Computed values

Q: What does DFT (PBEsol) give for a substitutional lithium impurity at the magnesium site (next to 1 Cu, 9 Mg and 2 Y) in monoclinic Mg11YCu (C2/m) (2.27% Li doping) (remark: doubtful)?
A: The electronic DOS in a window of about ±0.4 eV centered on the Fermi energy is 0.503 states/eV per atom.

Task: estimate the r2SCAN+rVV10 result for a tetragonal YbNi4P2(001) slab (P4_2/mnm) (film 3.5 angstroms in thickness).
Answer: electronic DOS in a window of about ±0.2 eV centered on the Fermi energy 1.605 states/eV per atom

Task: estimate the DFT (PBEsol) result for orthorhombic Ti5NbIr6 (Immm).
Answer: volume per atom 14.7 Å³/atom

Task: estimate the DFT (PBEsol) result for a substitutional iron impurity at the nickel site in rhombohedral Sc4IrNi2Cu (R-3m) (12.5% Fe doping).
Answer: electronic DOS in a window of about ±0.4 eV centered on the Fermi energy 0.604 states/eV per atom

Task: estimate the r2SCAN meta-GGA result for a (001) surface slab of Y5GeTe4 (thickness ~9 Å, La replacing the outermost Y atoms).
Answer: electronic DOS in a window of about ±0.2 eV centered on the Fermi energy 0.440 states/eV per atom

Task: estimate the r2SCAN+SOC result for a tetragonal LaRh2Si2N(100) slab (I4/mmm) (film 6.0 angstroms in thickness).
Answer: electronic DOS in a window of about ±0.2 eV centered on the Fermi energy 0.554 states/eV per atom

Task: estimate the r2SCAN meta-GGA result for monoclinic Hf2TiRu2NiGa2Al (Pm).
Answer: mean Ti–neighbor distance (13 nearest neighbors) 2.878 Å and mean Hf–neighbor distance (13 nearest neighbors) 2.918 Å

Q: What does vdW-DF2 give for a tetragonal Ta2Ru(001) slab (I4/mmm) (film 4.8 angstroms in thickness) (remark: doubtful: it includes the strain energy of another functional's geometry)?
A: The surface energy per unit area is 3.14 J/m².

Q: What does optB86b-vdW give for tetragonal PtAl4Ga (P4/mmm)?
A: The electronic DOS in a window of about ±0.4 eV centered on the Fermi energy is 0.267 states/eV per atom.

Q: What does HSE06 hybrid DFT give for Ga3BN3P (P3m1)?
A: The calculated Eg^dir is 1.343 eV.

Task: estimate the r2SCAN+rVV10 result for the (110) surface of TiO2-II (Pbcn) (3.5 Å film).
Answer: VBM depth below vacuum 7.99 eV
Experiment gives TiO2 (P42/mnm) an ionisation energy of 7.67 eV (single crystal, (110) face, UPS work function plus XPS valence-band edge).

Q: What does DFT (PBEsol) give for a trigonal Rb2LiRhBr6(11-20) slab (P-3m1) (film 10.9 angstroms in thickness)?
A: The VBM depth below vacuum is 5.59 eV.

Task: estimate the DFT-LDA result for orthorhombic Li4AgCu (Amm2).
Answer: electronic DOS in a window of about ±0.4 eV centered on the Fermi energy 0.352 states/eV per atom

Q: What does HSE06 hybrid DFT give for a rhombohedral Sr2RhZn(11-20) slab (R3m) (film 6.5 angstroms in thickness) (remark: doubtful: it includes the strain energy of another functional's geometry)?
A: The surface energy per unit area is 0.66 J/m².

Q: What does HSE06 hybrid DFT give for the neutral germanium self-interstitial in monoclinic La2Pd3Ge5 (C2/c) (40-atom supercell)?
A: The electronic DOS in a window of about ±0.4 eV centered on the Fermi energy is 0.275 states/eV per atom.

Task: estimate the r2SCAN meta-GGA result for orthorhombic V5Cu (Cmmm).
Answer: electronic DOS in a window of about ±0.2 eV centered on the Fermi energy 1.122 states/eV per atom